DFT results

Measurements on MoB2 (P6/mmm) find a volume of 8.14 Å³/atom (diffraction). Within r2SCAN, MoB2 in C2/m is found to have a volume of 9.5 Å³/atom.